r2SCAN gives GeSi3O8 (C2) a calculated band gap of 5.62 eV. r2SCAN with HSE06 band edges gives Ba/GaP(110) (remark: this method failed a lab check: a barrier's change between two contacts on one III–V crystal; this method failed a lab check: a barrier's change between two nitrides or other such compounds on Si or Ge) an electron barrier of 1.06 eV and a hole barrier of 1.17 eV. r2SCAN+rVV10 gives Ge(111) (Fd-3m) covered by Os(0001) (P6_3/mmc), coincidence cell 3 (remark: this method failed a lab check: work of separation) a work of separation of 2.87 J/m². r2SCAN+rVV10 predicts that K2S3(100) (Cmc2_1) covered by MgTiO3(10-14) (R-3) has a work of separation of 0.677 J/m², a shortest distance across of 2.52 Å and an interface dipole of 0.301 eV. r2SCAN predicts that orthorhombic O4SiV2 (Pmma, #51) has a density of 4.60 g/cm³, an energy above competing phases of 22 meV/atom and a cohesive energy of 6.22 eV/atom. r2SCAN+rVV10 with HSE06 band edges gives Fm-3m BaF2(110) on I-42m Cu2HgSiTe4(110) a valence offset (film less substrate) of -4.43 eV and a conduction offset (film less substrate) of 3.71 eV. r2SCAN+rVV10 with HSE06 band edges predicts that a Ru(10-10) (P6_3/mmc) contact to CaAl4O7(100) (C2/c) (remark: this method failed a lab check: a barrier's change between two metals on one substrate) has an electron barrier of 2.05 eV and a hole barrier of 3.83 eV. HSE06 with spin–orbit coupling gives In0.125Ga0.875As0.625Sb0.375/GaAs0.4375Sb0.5625 on InP(001) an electron barrier from the first layer into the second of 0.190 eV, a hole barrier from the first layer into the second of -0.0933 eV, a calculated first layer's gap of 0.596 eV and a calculated second layer's gap of 0.693 eV. r2SCAN+rVV10 with HSE06 band edges predicts that a Pt2Si(101) (I4/mmm) contact to ZrO2(001) (P4_2/nmc) (remark: this method failed a lab check: a barrier's change between two metals on one substrate) has an electron barrier of 1.15 eV and a hole barrier of 4.54 eV. r2SCAN+rVV10 with HSE06 band edges gives a vertical SnSe2/SnS2 heterostructure of monolayers (remark: this method failed a lab check: barrier for holes) a hole barrier from the lower sheet into the upper of -0.870 eV. r2SCAN+rVV10 gives RuSb2(101) (Pnnm) covered by OsSb2(101) (Pnnm) a work of separation of 2.90 J/m², a shortest distance across of 2.66 Å and an interface dipole of 0.0806 eV. r2SCAN+rVV10 predicts that LiO(10-10) (P6_3/mmc) covered by Ba2Nb5O9(001) (P4/mmm) (remark: this method failed a lab check: work of separation) has a work of separation of 1.97 J/m². r2SCAN+rVV10 with HSE06 band edges gives a Nb3Sn(110) (Pm-3n) contact to BeSe(110) (F-43m) (remark: this method failed a lab check: a barrier's change between two metals on one substrate) an electron barrier of 1.22 eV and a hole barrier of 2.11 eV. r2SCAN+rVV10 with HSE06 band edges predicts that SrO(100) (Fm-3m) on Bi12GeO20(100) (I23) has a valence offset (film less substrate) of 0.341 eV and a conduction offset (film less substrate) of 1.74 eV. r2SCAN+rVV10 gives AgAlS2(103) (I-42d) covered by LiCl(100) (Fm-3m) a work of separation of 0.376 J/m², a shortest distance across of 2.19 Å and an interface dipole of -1.60 eV. r2SCAN+rVV10 with HSE06 band edges predicts that GaBO3(10-14) (R-3c) on PbZrO3(100) (Pbam) has a valence offset (film less substrate) of -3.02 eV and a conduction offset (film less substrate) of -0.249 eV. r2SCAN+rVV10 predicts that Fm-3m MgO(100) on P63mc CdS(10-10) has a work of separation of 0.416 J/m², a shortest distance across of 2.36 Å and an interface dipole of -1.17 eV. r2SCAN+rVV10 predicts that a vertical ZrSeS/MoxW1−xSe2 (x = 0.25) heterostructure of monolayers has a binding energy of 15.6 meV/Å², a spacing of 3.40 Å and an interface dipole of 0.0944 eV. r2SCAN+rVV10 with HSE06 band edges predicts that ZrS2(0001) (P-3m1) on ZrSe2(0001) (P-3m1) has a valence offset (film less substrate) of -1.02 eV and a conduction offset (film less substrate) of -0.198 eV. dielectric-dependent PBE0 gives a-AlBN2 in contact with GaN (remark: a learned potential made the glass) a calculated insulator gap of 4.65 eV. r2SCAN+rVV10 with HSE06 band edges gives MoO3(100) (Pnma) on CuInSe2(110) (I-42d) a valence offset (film less substrate) of -2.70 eV and a conduction offset (film less substrate) of -0.243 eV. r2SCAN+rVV10 with HSE06 band edges predicts that BaF2(110) (Fm-3m) on CaO(100) (Fm-3m) has a valence offset (film less substrate) of -3.51 eV and a conduction offset (film less substrate) of 0.0107 eV. As measured, TaN (P-62m) has a bulk modulus of 288 GPa (powder, synchrotron X-ray diffraction in a diamond anvil cell). r2SCAN predicts that hexagonal tantalum nitride (P-62m, #189) has a bulk modulus of 327 GPa. r2SCAN+rVV10 with HSE06 band edges gives P-3m1 HfSe2(0001) on I41/amd TiO2(101) a valence offset (film less substrate) of 2.41 eV and a conduction offset (film less substrate) of -0.183 eV.